{"formula": "Mo₂WTa", "sg": "#10", "case": "+1% biaxial strain parallel to (001)", "xc": "PBE", "electronic density of states near the Fermi level (within about 0.2 eV) [states/eV per atom]": 0.425, "average Fermi velocity [10⁵ m/s]": 7.270, "ΔE vs. the undeformed cell [meV per atom]": 3.967, "direction-averaged in-plane stress σ_ip (positive for tension) [GPa]": 4.018}
{"formula": "Si₄CGe₃", "sg": "#38", "xc": "vdW-DF-cx", "electronic density of states near the Fermi level (within about 0.2 eV) [states/eV per atom]": 0.128}
{"formula": "wurtzite InN", "sg": "P63mc", "xc": "GFN1-xTB (tight binding)", "volume [A^3/atom]": 17.4, "observed": "volume 15.39 Å³/atom (diffraction)"}
{"formula": "BiV₆N₂", "sg": "#149", "xc": "PW91", "formation enthalpy [eV/atom]": -0.16}
{"formula": "Al₄PAs₂Sb", "sg": "#25", "xc": "PET-MAD-S 1.6 (machine-learned potential)", "bulk modulus [GPa]": 64}
{"formula": "Al₇YN₈", "sg": "#123", "case": "at 3 GPa", "xc": "PBEsol", "a [Å]": 3.001, "cell parameter along the c axis [Å]": 16.37, "theoretical density [g/cc]": 4.390, "mean distance to the closest neighbouring atom [Å]": 1.976, "shortest Al–neighbor distance in the first coordination shell [Å]": 1.949, "distance from Al to its farthest first-shell neighbor [Å]": 2.307}
{"formula": "NbTaLiKS₆", "sg": "#146", "xc": "LDA", "remark": "doubtful: it includes the strain energy of another functional's geometry", "formation enthalpy [eV/atom]": -1.17}
{"formula": "W₂TiTa", "sg": "#47", "xc": "PET-MAD-S 1.6 (machine-learned potential)", "formation enthalpy [eV/atom]": -0.07}
{"formula": "B2 AlCo", "xc": "PBEsol", "magnetization M [μB/atom]": 0.00}
{"formula": "PtZrSe₃Te", "case": "2D sheet, biaxially strained in plane by +2%", "xc": "PBEsol", "WF [eV]": 4.66}
{"formula": "MoAg₃", "sg": "#225", "xc": "r2SCAN", "remark": "not the ground state; doubtful: the cell isn't fully relaxed", "frequency of the lowest Γ-point optical mode (negative values denote imaginary frequencies) [cm^-1]": 106.8}
{"formula": "GeBiSbSe₄", "sg": "#160", "xc": "r2SCAN+rVV10", "volume [A^3/atom]": 26.6}
{"formula": "SnCdO₂", "sg": "#36", "xc": "LDA", "remark": "doubtful: the gap is so narrow that the bands may be inverted", "reciprocal of the direction-averaged inverse hole effective mass [m0]": 0.630}
{"formula": "NbFeCa₂O₆", "sg": "#11", "xc": "PBE+U", "volume [A^3/atom]": 12.1}
{"formula": "2H-InCuO₂", "case": "+2.4% biaxial strain parallel to (0001)", "xc": "PBE", "calculated direct band gap [eV]": 0.526}
{"formula": "hcp Tm", "sg": "P63/mmc", "case": "+3% biaxial strain in the (0001) plane", "xc": "r2SCAN", "electronic density of states near the Fermi level (within about 0.2 eV) [states/eV per atom]": 3.315, "average Fermi velocity [10⁵ m/s]": 1.267, "electron spin polarization in an energy window around E_F [%]": -54.16, "highest spin magnetic moment among all atomic sites [μ_B]": 1.600, "observed": "unstrained Tm (hexagonal, P63/mmc): ordered moment 7 μB (for Tm, neutron diffraction)"}